Simulation summary

At the SG4 level, a neutral Mo-on-W antisite in WMoRu6 in P-3m1 (48-atom cell, from the pure elements) (remark: doubtful: it includes the strain energy of another functional's geometry) shows a ΔE_f of 0.03 eV.
At the HSE06+D3(BJ) level, Bi₂TeSe₂ in Cm shows a calculated band gap of 0.60 eV. As measured, Bi2TeSe2 (alloy, R-3m) has a band gap of 0.25 eV (ARPES at 10-80 K).
According to PBEsol, Br_Se in Cs₂NbSeCl₅ in I4mm (site fraction 1/4) has a net spin magnetic moment per cell of 1 μ_B and a max. atomic spin moment m_s of 0.551 μ_B.
At the optB86b-vdW level, Na₃InP₂O₈ in C2/m shows a calculated widest DOS gap near the Fermi level E_F of 3.574 eV and a calculated energy separation between the highest filled and lowest empty states of 3.574 eV.
At the PET-OMat-S (machine-learned potential) level, Mg₄LaIr₂ in P4₂/mnm shows a c44 of 39.01 GPa, a Voigt-Reuss-Hill Poisson ratio ν_VRH of 0.328, an aggregate compressional wave velocity V_P of 3.973 km s⁻¹, a shear sound speed (polycrystalline) of 2.012 km s⁻¹ and a Debye temperature (elastic) of 244.6 K.
At the HSE06 level, Ta substituting for Mo (15-fold site) in Mo3NiB3 in Cmcm (1 in 18) shows a substitutional energy of -0.83 eV.
At the r2SCAN level, neutral V_Cs in CsSnF₃ in Pnma (40-atom host supercell, chemical potentials taken from the elemental phases) shows a ΔE_f of 4.89 eV.
According to PBEsol, Co₂PdAu₆ in C2/m has a Voigt-Reuss-Hill Poisson ratio ν_VRH of 0.392, an aggregate compressional wave velocity V_P of 3.762 km s⁻¹, a shear sound speed (polycrystalline) of 1.586 km s⁻¹ and a Debye temperature (elastic) of 214.4 K.
According to BEEF-vdW, neutral Sc_Mg in MgScTiS₄ in Imma (28-atom supercell) has an electronic DOS in a window of about ±0.4 eV centered on the Fermi energy of 0.418 states/eV per atom, a spin polarization ratio near the Fermi energy of 79.46 %, a net spin magnetic moment per cell of 4.966 μ_B and a max. atomic spin moment m_s of 0.955 μ_B.
According to HISS, Zn_Ag (site 3 of 4) in Pd₃Ag₇ in P1̄ (site fraction 1/21) has an electronic DOS in a window of about ±0.4 eV centered on the Fermi energy of 0.210 states/eV per atom.
According to HSEsol, Ba_Rb in RbK₂Bi in Fm3̄m (site fraction 1/8) (remark: doubtful) has a net spin magnetic moment per cell of 1 μ_B.
According to rMS-RPBEl, a (110)-oriented surface of Rh₇In₃ in C2/m (d_slab = 7.7 Å) (remark: doubtful: it includes the strain energy of another functional's geometry) has an E_surf of 1.82 J/m².
At the HSE06 level, La₂ScZn in P4mm shows a calculated band gap of 0.00 eV.
At the PET-OMAD-S+D3(BJ) (machine-learned potential) level, Ga₄TeSe₂S in Pm shows an isotropic shear modulus μ (Hill approximation) of 21.39 GPa, an E_VRH of 53.82 GPa, a maximum phonon frequency at Γ (simulation cell) of 328.9 cm⁻¹ and a Voigt-Reuss-Hill Poisson ratio ν_VRH of 0.258.
According to vdW-DF-C09, HfCoGe in Pnma (remark: doubtful: it includes the strain energy of another functional's geometry) has an E_form of -0.70 eV/atom.
According to PBEsol, Fe_Al (site 3 of 8) in Ti₂TaMoAl₈ in Pmm2 (site fraction 1/16) has an electronic DOS in a window of about ±0.4 eV centered on the Fermi energy of 0.542 states/eV per atom, a spin polarization ratio near the Fermi energy of -0.02 %, a net spin magnetic moment per cell of 1.167 μ_B and a max. atomic spin moment m_s of 1.376 μ_B.
According to SevenNet-0 (machine-learned potential), a neutral Ga interstitial in AuGa5Te8 in C2 (56-atom cell, from the pure elements) has a ΔE_f of 0.66 eV.
According to r2SCAN, neutral V_Cr in CrTiHfN₃ in P3m1 (24-atom host supercell, chemical potentials taken from the elemental phases) (remark: not the ground state) has a ΔE_f of 1.05 eV.
According to HSEsol, VTaNbC3 in P3m1 has an electronic DOS in a window of about ±0.4 eV centered on the Fermi energy of 0.302 states/eV per atom.
At the HSE06 level, a (110)-oriented surface of SnSTe in Imma (d_slab = 8.3 Å) shows a VBM depth below vacuum of 5.90 eV.
According to vdW-DF-cx, Sr₄Cd₂BiSb₃ in Cm (remark: doubtful: it includes the strain energy of another functional's geometry) has an E_form of -0.89 eV/atom.
At the HISS+SOC level, a (110)-oriented surface of Ta₂NbRu in Fm3̄m (d_slab = 11.3 Å) shows a WF of 4.66 eV.
At the vdW-DF3-opt2 level, Ag_V in L10 VRh (site fraction 1/16) shows an electronic DOS in a window of about ±0.4 eV centered on the Fermi energy of 1.102 states/eV per atom.
At the r2SCAN level, Ge_Ga in SrZn₃Ga in I4mm (site fraction 1/5) shows an electronic DOS in a window of about ±0.4 eV centered on the Fermi energy of 0.384 states/eV per atom.